Simulation summary

tetragonal Be3O2F2 in #115; r²SCAN+rVV10; cell volume per atom: 7.9 Å^3/atom
orthorhombic MgAlPS in #29; r2SCAN; magnetic moment: 0.00 μB/atom
rhombohedral Sc3Pt2 in #148, compare: structure; PBEsol; V_PBEsol: 19.63 Å^3/atom; E_form at the PBEsol level: -1.016 eV per atom
AlCrO3 in R-3; PBEsol, Reuss's bound at 300 K; BR (300 K, PBEsol): 227 GPa
cubic Cs2MgRu(CN)6 in #225; r²SCAN+rVV10 (remark: without LO-TO splitting); top zone-centre optical mode: 2218 1/cm
orthorhombic ordered CuNI0.5Br0.5 in #31; r2SCAN; formation energy per atom: -0.20 eV per atom
trigonal Y2NBr2 in #164; r²SCAN+rVV10; formation energy per atom: -2.00 eV per atom
trigonal Cs2Mn5O9 in #164; r²SCAN+U; formation energy per atom: -1.92 eV per atom
cubic ZnAl7 in #225; PBEsol; formation energy per atom: 0.02 eV per atom
LiNiRuF6 in R3; r²SCAN+rVV10; maximum local magnetic moment: 1.69 μ_B; magnetization: 0.35 T; energy of the lowest non-ferromagnetic order relative to the ferromagnetic state: 1 meV per magnetic atom
rhombohedral magnesium ferrite (MgFe2O4) in #160; r²SCAN+U; cell volume per atom: 10.7 Å^3/atom; vs measured: MgFe2O4 (P4122): volume = 9.98 Å³/atom (diffraction)
LiFe2MoO6 in R3; r2SCAN; mass density: 5.08 g/cm3; E_hull (compound itself excluded from the hull): 89 meV/atom; cohesive energy (E_coh): 5.24 eV per atom
trigonal europium(II) orthosilicate (Eu2SiO4) in #164; r2SCAN; cell volume per atom: 14.6 Å^3/atom; vs measured: Eu2SiO4 (Pnma): volume = 14.10 Å³/atom (diffraction)
tetragonal Zr2ReH6 in #139; PBEsol; theoretical band-gap energy: 0.00 eV
Cd3As2 in Cmcm; r²SCAN+rVV10; formation energy per atom: -0.12 eV per atom; vs measured: Cd3As2 (I41/acd): formation enthalpy = -39 kJ/mol (298 K, thermochemical tables)
hexagonal ordered Cs0.5Li0.5VCl3 in #187; r²SCAN+rVV10; mass density: 2.74 g/cm3; E_hull (compound itself excluded from the hull): 97 meV/atom; cohesive energy (E_coh): 3.92 eV per atom
monoclinic NiCr2S2Cl4 in #12; r²SCAN+rVV10; formation energy per atom: -1.19 eV per atom
orthorhombic CsCu2Cl3 in #63; r2SCAN; cell volume per atom: 25.8 Å^3/atom; vs measured: volume = 26.32 Å³/atom (diffraction)
NbSCl in P21/m; r²SCAN+rVV10; cell volume per atom: 20.6 Å^3/atom
Li2PtSi in F-43m; r2SCAN; mass density: 7.78 g/cm3; cohesive energy (E_coh): 4.08 eV per atom; N(EF): 0.32 per eV per atom
MgV2B6 in P6/mmm; r2SCAN; shear modulus of elasticity: 235 GPa; Young's modulus E: 532 GPa
calcite-type aluminium orthoborate in #167; PBE0; Eg (PBE0): 8.73 eV
monoclinic Pb3S2I2 in #12; HSEsol; cell volume per atom: 34.2 Å^3/atom
tetragonal TlInP2 in #113; r²SCAN+rVV10; formation energy per atom: -0.11 eV per atom
orthorhombic potassium silver trifluoride (KAgF3) in #62; PBE; theoretical band-gap energy: 0.00 eV
monoclinic Lu4N2S3 in #12; HSE06; theoretical band-gap energy: 2.39 eV
tetragonal ordered K0.5Li0.5TlO2 in #121; r2SCAN; formation energy per atom: -1.08 eV per atom
orthorhombic K2ZnTe2 in #72; r²SCAN+rVV10; formation energy per atom: -1.03 eV per atom
Rb2GaH3 in R3m; r2SCAN; magnetic moment: 0.00 μB/atom
orthorhombic MoOsIr in #40; r2SCAN; cell volume per atom: 14.5 Å^3/atom
trigonal Eu2PH2 in #164; r2SCAN; magnetic moment: 0.00 μB/atom
tetragonal manganese(III) arsenate (MnAsO4) in #109; r²SCAN+rVV10; magnetic moment: 0.66 μB/atom